With MS-PBEl, we obtain for FeNiF6 in R-3 a calculated band-gap energy of 0.0 eV.

With GW (G0W0 from r2SCAN), we obtain for SrCuSF in P4/nmm a calculated band-gap energy of 2.8 eV. When it is measured, the band gap is 3.1 eV.